{"formula": "Nb4AgSnC2", "sg": "P-6m2", "case": "(11-20) facet, 4.8 Å film", "xc": "HSE06", "remark": "doubtful: it includes the strain energy of another functional's geometry", "surface energy σ [J/m^2]": 2.18}
{"formula": "ZrCl2I2", "sg": "C2/c", "xc": "PET-OMat-S+D3(BJ) (machine-learned potential)", "atomic volume [Å3/atom]": 34.1}
{"formula": "RuO2", "sg": "Pa-3", "case": "Ru-site Sc, 1 in 8", "xc": "r2SCAN+D3(BJ)-ATM", "DOS near EF (about ±0.4 eV) [states/eV per atom]": 0.543}
{"formula": "In2AlF6", "sg": "C2/m", "case": "(010) facet, 10.8 Å film", "xc": "SG4", "remark": "doubtful", "WF [eV]": 5.48}
{"formula": "Y3NiAl3Ge2", "sg": "P-62m", "case": "(10-10) facet, 6.0 Å film", "xc": "PET-OMat-S (machine-learned potential)", "surface energy σ [J/m^2]": 1.09}
{"formula": "Cd3S2Te", "sg": "Fdd2", "case": "(010) facet, 6.4 Å film", "xc": "HSE06", "average nearest-neighbor distance ⟨dNN⟩ [Å]": 2.540, "height difference between the highest and lowest nuclei in the film [Å]": 5.088, "shortest interatomic distance [Å]": 2.471}
{"formula": "δ-MoN", "sg": "P63mc", "xc": "optB88-vdW", "DOS near EF (about ±0.4 eV) [states/eV per atom]": 0.385}
{"formula": "Pd2B", "sg": "Pnnm", "xc": "r2SCAN+SOC", "DOS near EF (about ±0.4 eV) [states/eV per atom]": 0.255}
{"formula": "stishovite (SiO2)", "sg": "P42/mnm", "case": "Be substituting for Si, 1 in 16", "xc": "HSE06", "calculated largest spacing between adjacent energy levels near the Fermi level [eV]": 7.340, "calculated energy separation between the highest filled and lowest empty states [eV]": 0.000, "observed": "undoped SiO2 (P42/mnm): optical gap 8.75 eV (single crystal, 290 K, optical absorption threshold)"}
{"formula": "U2SbN2", "sg": "P-3m1", "case": "(11-20) surface, 7.6 Å film", "xc": "LDA", "remark": "doubtful: it includes the strain energy of another functional's geometry", "surface energy σ [J/m^2]": 1.53}
{"formula": "Ca3Hf2TiIr3Ga3", "sg": "Imm2", "xc": "HSE06", "remark": "doubtful", "CBM effective mass [mₑ]": 0.91}
{"formula": "ScTi2Co3", "sg": "P4/mmm", "case": "(101) facet, 11.3 Å film", "xc": "PBEsol+DMFT", "largest screened d-shell local moment in the paramagnetic phase [μ_B]": 0.563, "largest instantaneous d-shell moment m_inst [μ_B]": 1.663, "mass enhancement m*/m": 1.619}
{"formula": "Ti2TaSi6", "sg": "C222", "case": "Ta-site vanadium, 1 in 4", "xc": "PBEsol", "DOS near EF (about ±0.4 eV) [states/eV per atom]": 0.331}
{"formula": "Sc3Ti2TaN6", "sg": "C2/m", "case": "neutral Ti vacancy, 36-atom cell, from the pure elements", "xc": "HSE06", "remark": "doubtful: it includes the strain energy of another functional's geometry", "ΔEf [eV]": 3.35}
{"formula": "CuSn2As3", "sg": "Cc", "case": "(010) facet, 6.2 Å film", "xc": "MACE-MPA-0 (machine-learned potential)", "surface energy σ [J/m^2]": 0.43}
{"formula": "Ba2CaRuO6", "sg": "Fm-3m", "case": "(110) facet, 5.9 Å film", "xc": "vdW-DF2", "remark": "not the ground state", "calculated band gap Eg [eV]": 0.34}
{"formula": "Mo2Pd3", "sg": "I4/mmm", "xc": "PET-OMat-S (machine-learned potential)", "bulk modulus B0 [GPa]": 200}
{"formula": "LaYNi2Ge4", "sg": "Amm2", "case": "(110) facet, 4.4 Å film", "xc": "r2SCAN+rVV10", "calculated band gap Eg [eV]": 0.00}
{"formula": "FeNb2O6", "sg": "C2/m", "case": "(001) facet, 11.9 Å film", "xc": "r2SCAN+rVV10", "IP [eV]": 3.66}
{"formula": "Cd2HgSe3", "sg": "R3", "xc": "r²SCAN", "lattice parameter a [Å]": 7.536, "cell parameter along the c axis [Å]": 21.30}
{"formula": "PuGe3", "sg": "Pm-3m", "case": "(111) facet, 9.7 Å film", "xc": "r²SCAN", "remark": "not the ground state; doubtful", "DOS near EF (about ±0.2 eV) [states/eV per atom]": 0.922}
{"formula": "HfAuAl", "sg": "F-43m", "case": "neutral Hf-on-Al antisite, 48-atom cell, from the pure elements", "xc": "r2SCAN+D3(BJ)-ATM", "ΔEf [eV]": 3.02}
{"formula": "OsFeP2", "sg": "Pmc2_1", "xc": "PBEsol", "atomic volume [Å3/atom]": 12.2}
{"formula": "InAl3P4", "sg": "Cm", "case": "(010) surface, 3.9 Å film", "xc": "HISS", "CBM depth below vacuum [eV]": 3.43}